DFT results

AsCoS (Pmn21), started as P21; PET-OMat-S (machine-learned potential); V/N 15.0 Å^3/atom; vs lab value: AsCoS (Pca21): volume = 14.49 Å³/atom (diffraction)